Computed values

| Crystal | Symmetry | Functional | V/N [Å3/atom] | observed |
|---|---|---|---|---|
| tetragonal CsO2 | I4/mmm | rVV10 | 22.6 | volume 24.55 Å³/atom (diffraction) |
| TiGeC₂ | P6₃mc | DFT (PBEsol) | 12.5 | - |